Simulation summary

crystal  symmetry  experimental value  method  calculated lowest direct bandgap [eV]
TlInF6  R-3  -  hybrid DFT (HSE06)  4.75
chalcopyrite AgAlS2  I-42d  band gap 3.13 eV (single crystal, room-temperature gap)  hybrid DFT (HSE06)  3.17
SbOBr  P4/nmm  -  hybrid DFT (HSE06)  2.85
BaHf(BO3)2  R-3c  -  DFT (r2SCAN)  5.40
BaH2  Pnma  -  hybrid DFT (HSE06)  4.43
K2Ge2O3  I213  -  hybrid DFT (HSE06)  2.51
HgAs2O3  P6/mmm  -  hybrid DFT (HSE06)  1.61
La2PO2  P-1  -  hybrid DFT (HSE06)  1.45